Calculated properties

We ran r2SCAN+D3(BJ) on Pt5PdTe12 (space group C2/m) and found that its lattice constant a is 6.918 Å, its b is 11.98 Å and its unit-cell parameter c is 11.55 Å.
Experimentally, GeN2 (Pa-3) has a = 4.67 Å. When pyrite-type GeN2 (space group Pa-3) is calculated with r2SCAN, the lattice constant a is 4.678 Å, the mass density is 6.529 g/cc, the mean nearest-neighbor separation is 1.639 Å and the shortest interatomic distance is 1.453 Å.
When scandium hafnium palladium silicide (ScHfPd4Si2) (space group No. 38) is calculated with r2SCAN, the lattice constant a is 6.980 Å, the b is 3.731 Å and the unit-cell parameter c is 9.733 Å.
When a zirconium-on-titanium substitution (Zr_Ti) in Ti-W compound TiW7 (space group No. 115) (substituted fraction x = 1/4) is calculated with r2SCAN, the lattice constant a is 5.077 Å, the unit-cell parameter c is 5.042 Å, the average bond length at the dopant site (14 nearest neighbors) is 2.973 Å and the ΔV_atom/V_atom is 0.940 %.
When an oxygen-on-phosphorus substitution (O_P) in barium palladium phosphide (BaPd2P4) (space group No. 139) (substituted fraction x = 1/16) is calculated with r2SCAN, the lattice constant a is 6.797 Å, the unit-cell parameter c is 6.053 Å, the average bond length at the dopant site (4 nearest neighbors) is 2.346 Å and the ΔV_atom/V_atom is 0.127 %.
We ran r2SCAN+D3(BJ) on barium bismuth fluoride (BaBi2F12) (space group No. 2) and found that its lattice constant a is 4.994 Å, its b is 5.006 Å, its unit-cell parameter c is 9.065 Å, its mass density is 5.923 g/cc, its mean nearest-neighbor separation is 2.054 Å and its average interlayer distance d is 8.852 Å.
We ran r2SCAN+rVV10 on Ge2Sb4SeTe7 (space group Pm) and found that its lattice constant a is 7.282 Å, its b is 4.216 Å and its unit-cell parameter c is 14.16 Å.
We ran r2SCAN on Hg substituting for Zn in Cu2ZnGeSTe3 (space group Cm) (1 in 4) and found that its lattice constant a is 8.292 Å, its b is 8.358 Å, its unit-cell parameter c is 7.102 Å, its average bond length at the dopant site (4 nearest neighbors) is 2.758 Å and its ΔV_atom/V_atom is 1.516 %.
When a tungsten-on-chromium substitution (W_Cr) in V-Cr-Mn compound V4CrMn3 (space group No. 123) (substituted fraction x = 1/4) is calculated with r2SCAN, the lattice constant a is 2.874 Å, the unit-cell parameter c is 11.55 Å, the average bond length at the dopant site (8 nearest neighbors) is 2.548 Å and the ΔV_atom/V_atom is 1.455 %.
When strontium magnesium palladium phosphide (SrMgPd5P2) (space group No. 123) is calculated with r2SCAN, the lattice constant a is 4.169 Å and the unit-cell parameter c is 8.453 Å.
When Cd substituting for In in Ag5In (space group R32) (1 in 4) is calculated with r2SCAN, the lattice constant a is 5.070 Å, the unit-cell parameter c is 14.45 Å, the average bond length at the dopant site (12 nearest neighbors) is 2.928 Å and the ΔV_atom/V_atom is -0.352 %.
We ran r2SCAN on a thallium-on-aluminum substitution (Tl_Al) in 2H-AlCuO2 (space group No. 194) (substituted fraction x = 1/18) and found that its lattice constant a is 2.882 Å, its unit-cell parameter c is 11.31 Å, its average bond length at the dopant site (6 nearest neighbors) is 2.175 Å and its ΔV_atom/V_atom is 2.777 %.
When Zn3STe2 (space group No. 186) is calculated with r2SCAN, the lattice constant a is 4.158 Å and the unit-cell parameter c is 20.45 Å.
We ran PBEsol on Cu substituting for Co in BaGd2CoO5 (space group Immm) (1 in 4) and found that its lattice constant a is 3.675 Å, its b is 5.783 Å, its unit-cell parameter c is 11.56 Å, its average bond length at the dopant site (2 nearest neighbors) is 1.854 Å and its ΔV_atom/V_atom is 0.406 %.
When a chromium-on-manganese substitution (Cr_Mn) (next to 4 Br and 2 S) in MnSbS2Br (space group No. 12) (x_Cr = 16.7%) is calculated with r2SCAN, the lattice constant a is 12.71 Å, the b is 3.862 Å, the unit-cell parameter c is 9.486 Å, the average bond length at the dopant site (6 nearest neighbors) is 2.616 Å and the ΔV_atom/V_atom is -1.280 %.
We ran PBEsol on a cobalt-on-silicon substitution (Co_Si) in Ni3Pd3GeSi2 (space group No. 157) (substituted fraction x = 1/6) and found that its lattice constant a is 6.130 Å, its unit-cell parameter c is 3.495 Å, its average bond length at the dopant site (9 nearest neighbors) is 2.518 Å and its ΔV_atom/V_atom is 0.190 %.